formula	space group	system	experiment	functional	remark	result
MoZnO4(001) slab	P2/c	d_slab = 9.7 Å	-	HSEsol	doubtful: it includes the strain energy of another functional's geometry	surface energy 0.8 J/m2
MoTaO4(100) slab	Cmmm	d_slab = 6.9 Å	-	r2SCAN	-	density of states within about 0.2 eV of the Fermi level 0.610 states/eV per atom
Y2Sc3AlN6	C2	Zr substituting for Sc (site 2 of 3), 1 in 12	-	MS0	doubtful: it includes the strain energy of another functional's geometry	substitution energy 0.1 eV
AuCu3In	Imma	(001) surface, 12.7 Å film	-	r2SCAN	-	surface energy 1.2 J/m2
HgCdMg2Se4(11-20) slab	P3m1	d_slab = 6.4 Å	-	HSE06	-	ionization energy 6.3 eV
spinel Ni2GeO4	-	Bi_Ni, site fraction 1/8	-	HSE06	doubtful: the moment doesn't fit the electron count, so bands are partly filled on this k-mesh	theoretical widest gap near the Fermi level 2.882 eV; theoretical gap between filled and empty levels 0.000 eV; net spin moment of the cell 13.5 μB; largest spin moment on one atom 1.697 μB
Fe3Mn(110) slab	P4/mmm	d_slab = 7.8 Å	-	GAM	-	net magnetic moment 2.9 μB/atom
GaFe5	C2/m	-	-	r2SCAN	-	mean distance from Fe to its 12 nearest neighbours 2.616 Å
CuSr2(100) slab	I4/mmm	d_slab = 9.5 Å	-	HISS	-	work function 2.9 eV
ReTl2Br6	C2/m	freestanding sheet, 2L	-	HSEsol	not the ground state; doubtful	hole mass (harmonic mean over directions) 1.276 m_e
purple plague (AuAl2)	Fm-3m	Mo substituting for Au, 6.25% Mo	-	LDA	-	density of states within about 0.4 eV of the Fermi level 0.378 states/eV per atom
NiCo2Ir	P4/mmm	Al_Co, site fraction 1/16	-	r2SCAN	-	density of states within about 0.4 eV of the Fermi level 0.830 states/eV per atom; spin polarisation near the Fermi level -43.92 %; net spin moment of the cell 41.78 μB; largest spin moment on one atom 2.131 μB
Al2PSb	R3m	neutral Al-on-Sb antisite (site 1 of 2), 72-atom cell	-	HSE06	doubtful	net spin moment of the cell 2 μB
BaAl2Te4	P4/nbm	(100) surface, 12.7 Å film	-	r²SCAN+D3(BJ)	doubtful: it includes the strain energy of another functional's geometry	surface energy 0.3 J/m2
zircon-type ZrSiO4	-	Se_O, site fraction 1/32	-	r2SCAN	doubtful: the cell isn't fully relaxed	substitution energy 7.0 eV
MoTaTi2S8	Imm2	neutral Ta_Ti, simulation box of 24 atoms	-	r²SCAN+D3(BJ)	-	density of states within about 0.4 eV of the Fermi level 0.489 states/eV per atom
Ge2Si	Pmm2	neutral Si vacancy (site 3 of 4), 48-atom cell	-	HSE06	-	theoretical gap between filled and empty levels 0.000 eV
Ag2AuVS4	I-42m	neutral V-on-Au antisite, 32-atom cell	-	r2SCAN	-	density of states within about 0.4 eV of the Fermi level 0.247 states/eV per atom; spin polarisation near the Fermi level 62.35 %; net spin moment of the cell 3.991 μB; largest spin moment on one atom 1.915 μB
Fe2PdNi2	P4/mbm	-	-	EAM (force field)	-	shear modulus (Hill average) 59.65 GPa; Young's modulus (Hill average) 158.7 GPa; elastic constant C11 222.1 GPa; elastic constant C12 118.5 GPa; elastic constant C13 125.8 GPa; elastic constant C33 221.2 GPa
TaYO4	Pmn21	-	TaYO4 (P2/c): volume = 12.25 Å³/atom (diffraction)	PBEsol	-	volume 13 Å³/atom
ZnSc6Sb2	P-62m	Hf_Sc (12-fold site), 5.56% Hf substitution	-	SG4	-	density of states within about 0.4 eV of the Fermi level 1.264 states/eV per atom
CrWNb2C2	P4mm	neutral V_W, simulation box of 24 atoms	-	MGGAC	-	density of states within about 0.4 eV of the Fermi level 0.449 states/eV per atom
UAs2	P4/nmm	-	ordered moment = 1.6 μB (tetragonal, for U, neutron diffraction)	BEEF-vdW	-	density of states within about 0.2 eV of the Fermi level 1.595 states/eV per atom; spin polarisation near the Fermi level 74.48 %; largest spin moment on one atom 1.556 μB
Ni9Si2Sb	P4/mmm	neutral V_Sb, 48-atom supercell, referenced to the pure elements	-	HSE06	doubtful: it includes the strain energy of another functional's geometry	formation energy 2.9 eV